Computed values

compound & space group & case & functional & remark & result & experiment \\
\hline
Mg1 S2 Zn1 & Pmc2$_{1}$, No. 26 & (0 1 0) surface plane, film thickness 6.8 Å & HSE06 & - & EA 2.9 eV & - \\
Cs3 O4 Re1 & I$\bar{4}$2m, No. 121 & Cs-site Ba (site 1 of 2), 1 in every 12 substituted & r2SCAN & doubtful: two programs disagree under PBEsol & substitutional energy -0.2 eV & - \\
NaGaSi & P63/mmc & - & r2SCAN+D3(BJ) & - & hole conductivity effective mass (directional harmonic mean) 0.200 m_e & - \\
LaSb2 & P4/nmm & (100) surface, 13.6 Å film & HSE06 & doubtful: it includes the strain energy of another functional's geometry & γ$_{surf}$ 0.3 J/m² & - \\
S3 Se1 Zr2 & Pmn2$_{1}$, No. 31 & sheet, 2-layer stack & mBEEF & doubtful & ionization potential (IP) 6.7 eV & ZrS1.5Se0.5 (alloy, P-3m1): ionisation energy 6.74 eV ((001) face, photoemission threshold) \\
Cr1 Cs1 H6 Mg1 Rb1 & P3m1, No. 156 & - & SCAN+rVV10 & - & average volume per atom 16 Å³ per atom & - \\
Pb6 S1 Te5 & P$\bar{3}$m1, No. 164 & - & HISS+SOC & - & theoretical E$_{g}$ 0.2 eV & - \\
MgCd2HgS4 & Pm & neutral Mg-on-Cd antisite (site 1 of 2), 32-atom cell, from the pure elements & PET-OMAD-S (machine-learned potential) & - & defect formation energy -1.6 eV & - \\
Be2 P2 Sr1 & I4/mmm, No. 139 & (1 0 1) surface plane, film thickness 10.5 Å & LAK & - & theoretical E$_{g}$ (direct) 1.357 eV & - \\
Cu1 In4 Pd1 & I422, No. 97 & neutral N interstitial, cell size N$_{atoms}$ = 24 & AM05 & doubtful & density of electronic states g(E) within roughly 0.4 eV on either side of the Fermi level 0.347 states/eV per atom & - \\
Mg4In3Ga2 & C2/m & neutral In vacancy (next to 3 Ga, 2 In and 7 Mg), 36-atom cell & PBEsol & - & density of electronic states g(E) within roughly 0.4 eV on either side of the Fermi level 0.386 states/eV per atom & - \\
NiSeO3 & Pnma & - & r2SCAN & not the ground state & largest local magnetic moment (spin contribution) 1.704 μB & ordered moment 2.11 μB (for Ni, 2.3 K, neutron powder diffraction) \\
S1 Te1 & P1, No. 1 & - & HSE06 & - & theoretical largest spacing between adjacent energy levels near the Fermi level 1.228 eV; theoretical E$_{LUMO}$ − E$_{HOMO}$ 1.228 eV & - \\
Nb2Mo5W & Immm & - & MACE-MPA-0 (machine-learned potential) & - & polycrystalline shear wave velocity 3.156 km/s; Θ$_{D}$ (elastic) 415.8 K & - \\
Cd2 Cu1 In1 S4 & I$\bar{4}$2m, No. 121 & - & PBEsol & - & average volume per atom 23 Å³ per atom & - \\
Ag1 F6 Ti1 & P$\bar{1}$, No. 2 & - & N12-SX & doubtful & theoretical largest spacing between adjacent energy levels near the Fermi level 2.560 eV & - \\
Mn3Al9Si & P63/mmc & V substituting for Mn, 1 in 6 & AM05 & doubtful: the moment doesn't fit the electron count, so bands are partly filled on this k-mesh & total magnetic moment per cell 3.36 μB; largest local magnetic moment (spin contribution) 1.058 μB & - \\
Al1 B1 In1 Sb3 & Imm2, No. 44 & (0 1 0) surface plane, film thickness 6.2 Å & HISS & doubtful: this k-mesh is coarse for a metal & E$_{vac}$ − E$_{F}$ 4.7 eV & - \\
Ga2 In1 Sb3 & Cc, No. 9 & - & r2SCAN & - & theoretical largest spacing between adjacent energy levels near the Fermi level 0.216 eV; theoretical E$_{LUMO}$ − E$_{HOMO}$ 0.216 eV & - \\
Rh3In & Pmmn & (001) surface, 9.5 Å film & r2SCAN & - & E$_{vac}$ − E$_{F}$ 4.6 eV & - \\
Al2 Mg1 Se4 & P$\bar{4}$2m, No. 111 & neutral vacancy on the Mg sublattice, cell size N$_{atoms}$ = 28 & B1WC & - & theoretical E$_{LUMO}$ − E$_{HOMO}$ 1.410 eV; total magnetic moment per cell 2 μB; largest local magnetic moment (spin contribution) 0.287 μB & - \\
Ca1 Co1 Sb2 & - & (101) film, ~8 Å thick, indexed on the ordered crystal's axes & PBEsol & - & a-axis lattice constant 4.261 Å; cell parameter along the b axis 10.70 Å; mean distance to the closest neighbouring atom 2.673 Å; separation of the outermost nuclei along the surface normal 6.814 Å & - \\
Cd2 S1 Se2 Zn1 & P3m1, No. 156 & neutral vacancy on the Cd sublattice (site 2 of 4), cell size N$_{atoms}$ = 36 & r2SCAN & - & average outward displacement of the defect's nearest neighbors -0.081 Å; maximum displacement of a host atom from its unrelaxed position 0.144 Å & - \\
Ag2 Au2 Mg3 & R$\bar{3}$m, No. 166 & (0001) surface plane, film thickness 13.4 Å & r2SCAN & doubtful & density of electronic states g(E) within roughly 0.2 eV on either side of the Fermi level 0.268 states/eV per atom & - \\